Simulation summary

Ti3TaIn2C2 (space group P3m1) by HISS+SOC => calculated energy gap 0.00 eV
Au2Pd6Mn (space group C2/m, #12) by DFT-r2SCAN => net spin moment 0.61 μ_B/atom
AlAuS2 (space group P42/m, #84) by r2SCAN+D3(BJ) (remark: doubtful: it relaxed to a cell whose proportions differ from the given one's by over 8%) => direction-averaged hole mass mh (harmonic mean) 0.772 m₀
CdKRbO2 (space group I4mm, #107) by DFT-PBEsol => refractive index n (λ = 193 nm) 1.434, absorption index k at 193 nm 0.565, zero-frequency electronic refractive index (directional average) 1.809
scheelite-type YVO4 (space group I41/a), +2.4% biaxial strain in the (100) plane, other dimensions held by OFR2 (remark: doubtful) => electron effective mass m* 2.88 m₀
W2La2C3 (space group C2/m, #12) by optPBE-vdW => DOS within ~0.2 eV of EF 0.397 states/eV per atom
ZrTeClI (space group R3m, #160) by r2SCAN+rVV10+SOC => calculated energy gap 0.76 eV
Cd2LaPt (space group Cmcm) by DFT-PBEsol => volume per atom 22.5 Å3/atom
C28H12F4N4O2S2 (space group P-1, #2) by r2SCAN+D3(BJ) => cell length b 7.872 Å, lattice parameter c 11.54 Å, density 1.681 g/cm^3, average nearest-neighbor distance ⟨dNN⟩ 1.237 Å, shortest N–neighbor distance in the first coordination shell 1.157 Å, distance from nitrogen to the furthest atom in its first coordination sphere 1.158 Å; vs experimental value: a = 7.971, b = 11.72, c = 7.066 Å (single crystal, 298 K, single-crystal X-ray diffraction, on the paper's own axes)
In4NiGdGe2 (space group R-3m, #166) by DFT-r2SCAN => net spin moment 0.87 μ_B/atom
AgTe2O5 (space group C2/c, #15), on the lattice of AgSe2O5 by r2SCAN+D3(BJ) => average nearest-neighbor distance ⟨dNN⟩ 1.921 Å, average distance from the Te site to its 3 nearest neighbors 1.904 Å
wurtzite ZnTe (space group P63mc), -1% uniaxial strain along [11-20] by rMGGAC => direction-averaged hole mass mh (harmonic mean) 0.399 m₀; vs experimental value: unstrained ZnTe (zincblende, F-43m): hole mass 0.65 m_e
CuTiB (space group P-3m1, #164), +3% biaxial strain in the (0001) plane, other dimensions held by DFT-PBEsol => calculated energy gap 0.00 eV
AgCu2Sn4 (space group R-3m) by PET-OMat-S (machine-learned potential) => volume per atom 22.1 Å3/atom
C6H7NO3 (space group P21/m, #11) by SG4 (remark: doubtful) => direction-averaged hole mass mh (harmonic mean) 3.127 m₀
Ni4Pt3 (space group R3, #146) by DFT-PBEsol => bulk modulus K 247 GPa
TeF6 (space group Im-3m), at 6 GPa by rev-vdW-DF2 (remark: without LO-TO splitting) => ω_max(Γ) 719 cm^-1
URbO3Cl (space group P21/m, #11), +3% uniaxial strain along [100], other dimensions held by DFT-r2SCAN => ε(0) 10.2
CdLaCsCl6 (space group P312, #149) by DFT-r2SCAN => electron effective mass m* 0.89 m₀
C8H4N2O2 (space group P21/c, #14) by rVV10 => E_form -0.20 eV atom⁻¹
A15 IrTi3 by RPA@PBEsol (remark: doubtful: it includes the strain energy of another functional's geometry) => E_form -0.54 eV atom⁻¹
Ni3S2 (space group Cmcm, #63) by SOGGA => DOS within ~0.2 eV of EF 0.755 states/eV per atom
Fe2Nb (space group Fd-3m, #227), on the lattice of LuFe2 by WC => net spin moment 0.96 μ_B/atom
Sr2GeO2S2 (space group C2/m) by HSE12 => calculated minimum direct band gap 3.805 eV